DFT results

Within PBEsol, behierite (tantalum orthoborate) is found to have a density of 8.01 g/cm^3. As measured, it has a density of 7.86 g/cm³ (behierite).
Within GW (G0W0 from r2SCAN), potassium calcium trichloride [R3c] is found to have a calculated E_g of 8.64 eV.
CsKMnGa4O9 [Cmcm] was studied in r2SCAN+U, where its density equals 5.17 g/cm^3 and its E_compound − E_competing phases equals 9 meV atom⁻¹.
Cu2CrCl5 [Cm] was studied in PBE, where its formation enthalpy equals -0.78 eV atom⁻¹.
MgTiNb2S6 [R-3] was studied in r2SCAN, where its formation enthalpy equals -1.37 eV atom⁻¹.
Pb6LaO7Br [Cmcm] was studied in r2SCAN+rVV10, where its formation enthalpy equals -1.70 eV atom⁻¹.
titanium(II) chloride [Fd-3m] was studied in r2SCAN+U+rVV10, where its maximum altermagnetic splitting ΔE_max equals 0.18 eV, its average AM spin splitting equals 0.028 eV and its energy of the lowest non-altermagnetic order relative to the lowest altermagnetic order equals 1.2 meV per magnetic atom.
CsCaYCl6 [P-31c] was studied in PBE, where its magnetic moment per atom equals 0.00 μ_B/atom.
Within r2SCAN+rVV10, Mn5Be2CN [Pmm2] is found to have a formation enthalpy of -0.14 eV atom⁻¹.
cadmium metaborate [Ama2] was studied in DD-r2SCANH with spin-orbit coupling, where its energy by which the lowest direct gap exceeds the band gap with the DD-r2SCANH functional equals 0.15 eV.
Within HSE06, silver(I) hydrosulfide [P212121] is found to have a calculated lowest direct bandgap of 2.28 eV.
Mn3Ni4Al [P4/mmm] was studied in r2SCAN, where its formation enthalpy equals -0.38 eV atom⁻¹.
CsMnSe2 [I-4m2] was studied in r2SCAN+rVV10, where its atomic volume equals 29.8 Å³ per atom.
Within r2SCAN, SrCo2H6 [P4/mmm] is found to have an atomic volume of 9.1 Å³ per atom.
Zr3N2S2Cl2 [P-3m1] was studied in r2SCAN+rVV10, where its atomic volume equals 19.4 Å³ per atom.
rock-salt MnO [Fm-3m] was studied in G0W0 from r2SCAN, where its spin-conserving E_g^dir (G0W0/r²SCAN) equals 3.27 eV, its exchange splitting of the conduction band minimum from G0W0 on top of r2SCAN equals 0.00 eV, its G0W0 quasiparticle band gap (r2SCAN starting point) equals 2.81 eV and its VBM spin splitting from G0W0 with an r2SCAN starting point equals 0.00 eV. As measured, it has a band gap of 3.6 eV (298 K).
Within r2SCAN+U, iron orthovanadate [Cmmm] is found to have a formation enthalpy of -1.91 eV atom⁻¹. Experiment gives FeVO4 (P-1) a formation enthalpy of -277.72 kcal/mol (298 K).
Within PBEsol+DMFT at 600 K with a fixed double counting, paramagnetic, TiVSn [I4mm] (double counting: fixed, kelvin: 600) is found to have a DMFT bandgap E_g in the PM phase of 0.0 eV, a DMFT mass enhancement 1/Z of 1.5, a γ per formula unit (DMFT) of 16.9 mJ/(mol K²), a maximum single-axis long-lived local moment of the paramagnetic phase from DMFT of 0.7 Bohr magnetons and a largest instantaneous local magnetic moment along one axis from DMFT of 2.08 Bohr magnetons.
Within r2SCAN, CoNi5 [P-62m] is found to have a calculated E_g of 0.00 eV.
Within r2SCAN, Na7Li5O6 [C2] is found to have a calculated E_g of 3.38 eV.
Within r2SCAN+rVV10, InAlCl4 [Pnna] is found to have an atomic volume of 28.4 Å³ per atom. When InAlCl4 (Pnma) is measured, the volume is 29.78 Å³/atom (298 K, diffraction).
Within r2SCAN, LaPtSn [P63/mmc] is found to have an atomic volume of 25.0 Å³ per atom. As measured, LaPtSn (Pnma) has a volume of 23.63 Å³/atom (diffraction).
Within r2SCAN+rVV10, Na2GdAcTe4 [Cccm] is found to have a formation enthalpy of -1.57 eV atom⁻¹.
Within r2SCAN+U, SrMnO2 [P21/m] is found to have a largest local moment of 4.06 Bohr magnetons, a magnetization of 0.00 T and an energy of the lowest non-ferromagnetic order relative to the ferromagnetic state of -64.9 meV per magnetic atom.